Simulation summary

formula  symmetry  system  method  remark  result  experiment
In2ZrF6  C2/m  -  AM05  -  harmonic mean of the directional hole effective masses 0.948 mₑ  -
cubic MgLuScIn  F-43m, #216  -  PET-OMAD-S (machine-learned potential)  -  min. optical phonon freq. at Γ (imag. as negative) 118.7 cm-1  -
orthorhombic Ta2NbAsN2  Amm2, #38  -  r²SCAN+D3(BJ)  -  computed Eg 0.00 eV  -
tetragonal BaCo2GeP  I4mm, #107  -  PBEsol  without LO-TO splitting  highest phonon wavenumber at q = 0 (without LO–TO splitting) 409 cm-1  -
monoclinic Cs2Na3LiBiAs  Pm, #6  -  r²SCAN+D3(BJ)  without LO-TO splitting  highest phonon wavenumber at q = 0 (without LO–TO splitting) 286 cm-1  -
trigonal Sn3Ge8Si  P3m1, #156  -  PET-MAD-S 1.6 (machine-learned potential)  -  elastic modulus C44 26.97 GPa; Poisson's ratio (Voigt–Reuss–Hill average) 0.259; empirical Vickers hardness estimate 4.832 GPa; aggregate compressional wave velocity VP 4.358 km/s; transverse acoustic velocity vT in polycrystalline form 2.484 km/s; θD^el 278.3 K  -
triclinic I8BrCl3  P1, #1  (100)-plane biaxial strain: -1.5%  DD-r²SCANH  -  computed minimum direct band gap 2.660 eV  -
hexagonal AlB2 (aluminium diboride)  P6/mmm, #191  -  r²SCAN+D3(BJ)-ATM  -  ρ0λ along c 6.826 10⁻¹⁶ Ω m²  -
orthorhombic CaAg3Al2  Cmmm, #65  -  r²SCAN  -  room-temperature resistivity 11.6 uOhm cm  -
orthorhombic PdSn2  Pnnm, #58  -  MACE-MPA-0 (machine-learned potential)  without LO-TO splitting  highest phonon wavenumber at q = 0 (without LO–TO splitting) 181 cm-1  -
monoclinic Pb2Sn2Te2SSe  Cm, #8  -  PBEsol  -  V/N 28.9 A^3/atom  -
Cd2Zr3O8  C2/m  -0.8% uniaxial strain along [001]  r²SCAN  -  min. optical phonon freq. at Γ (imag. as negative) 90.08 cm-1; direction-averaged optical dielectric constant 4.152; directionally averaged long-wavelength refractive index 2.038  -
NbGe2  I4/mmm  on the lattice of VGe2  LDA  -  min. optical phonon freq. at Γ (imag. as negative) 212.2 cm-1  -
AlIn3Se4  Pm-3m  -  MACE-MPA-0 (machine-learned potential)  -  V/N 24.8 A^3/atom  -
tetragonal VAu  P4/mmm, #123  -  r²SCAN+SOC  -  product of resistivity and electron mean free path in the ab plane 5.714 10⁻¹⁶ Ω m²; ρ0λ along c 10.17 10⁻¹⁶ Ω m²  -
tetragonal Ba2Sr2P2O  I4/mmm, #139  +2% biaxial strain in (001), no Poisson relaxation  PBEsol  -  min. optical phonon freq. at Γ (imag. as negative) 35.42 cm-1  -
hexagonal CoSnO2  P63/mmc, #194  cell parameters taken from CrSnO2  BLYP  -  density of states within about 0.2 eV of the Fermi energy 0.169 states/eV per atom  -
trigonal ZrNbGeS6  P3m1, #156  -  r²SCAN+rVV10  -  mass per unit volume 4.037 g/cm³; mean nearest-neighbor separation 2.486 Å; cell parameter a 3.491 Å; c lattice constant 17.51 Å; mean distance between the niobium site and the 6 closest atoms 2.499 Å  -
tetragonal Y2BiO2  I4/mmm, #139  +4.5% axial strain in the [100] direction  r²SCAN  doubtful: the k-mesh, or the interpolation on it, may be too coarse  V/N 20.4 A^3/atom  -
rhombohedral RbLi2Bi  R3m, #160  -  r²SCAN  -  formation energy per atom -0.59 eV per atom  -
monoclinic Na2CaHfTe4  P2/m, #10  (001)-plane biaxial strain: -1.6%  r²SCAN  -  strain energy 3.576 meV per atom; average in-plane normal stress (+ tensile, − compressive) -1.194 GPa  -
hexagonal Ca2AuCuP2  P-6m2, #187  +1% biaxial strain in (10-10), no Poisson relaxation  HSE06  -  strain energy 2.039 meV per atom; average in-plane normal stress (+ tensile, − compressive) 1.604 GPa  -
monoclinic Rb2Na2ThO4  C2/m, #12  -  mBEEF  -  conduction-band effective mass 0.63 mₑ  -
wolframite-type InVO4  P2/c  +1.5% biaxial strain in the (001) plane  BEEF-vdW  -  V/N 11.7 A^3/atom  unstrained InVO4 (Cmcm): volume = 13.53 Å³/atom (diffraction)
In4AlN5  R3m  -  r²SCAN  -  cell parameter a 3.442 Å; c lattice constant 42.52 Å; mass per unit volume 6.352 g/cm³; mean nearest-neighbor separation 2.074 Å; minimum distance from N to its nearest neighbors 1.861 Å; d_max from N to its first coordination shell 2.190 Å  -
tetragonal ZrPt2  I4/mmm, #139  -  PET-OMat-S (machine-learned potential)  without LO-TO splitting  highest phonon wavenumber at q = 0 (without LO–TO splitting) 162 cm-1  -
tetragonal InAlPBi  P-4m2, #115  -  M06-SX  doubtful: the k-mesh, or the interpolation on it, may be too coarse  computed Eg 0.19 eV  -
cubic Mg2GeS4  Fd-3m, #227  -  r²SCAN  -  conduction-band effective mass 0.16 mₑ  -
tetragonal ScZrN2  P4/mmm, #123  ε = -1.5% along [110], all other strain components zero  HISS  -  density of states within about 0.2 eV of the Fermi energy 0.172 states/eV per atom; mean Fermi velocity ⟨vF⟩ 11.05 10⁵ m/s; strain energy 4.444 meV per atom; tension-positive uniaxial stress -8.749 GPa  -
Ta2Ru  I4/mcm  -  MS-PBEl  doubtful: it includes the strain energy of another functional's geometry  formation energy per atom -0.11 eV per atom  -
PdCo8  I4/mmm  +2% biaxial strain in the (001) plane  HSE06  doubtful: it relaxed to a cell whose proportions differ from the given one's by over 8%  density of states within about 0.2 eV of the Fermi energy 0.257 states/eV per atom; spin polarisation in the vicinity of the Fermi level -32.47 %; maximum atom-resolved spin moment 2.228 Bohr magnetons; strain energy 3.515 meV per atom; average in-plane normal stress (+ tensile, − compressive) 2.091 GPa  -
HP3-silicon(IV) sulfide  -  (001)-plane biaxial strain: +1.6%  r²SCAN  -  perpendicular strain ε⊥ along the (001) normal -1.671 %  -